DFT results

Task: estimate the r2SCAN result for tetragonal UNa3F8 (space group I4/mmm, No. 139).
Answer: calculated lowest direct bandgap 0.89 eV

Task: estimate the HSE06 result for Li2CO3 (space group C2221).
Answer: calculated lowest direct bandgap 7.60 eV
Experimentally, Li2CO3 (C2/c) has an optical gap of 7.5 eV (roughly, between 7.1 and 7.6 eV by the onset's assumed shape, at 295 K, by reflection electron energy loss spectroscopy).

Task: estimate the r²SCAN+U result for monoclinic Mn7O6F2 (space group P2/m, No. 10).
Answer: calculated lowest direct bandgap 0.59 eV

Q: What does PBE give for cubic AlPtHfLi (space group F-43m, No. 216)?
A: The calculated lowest direct bandgap is 1.88 eV.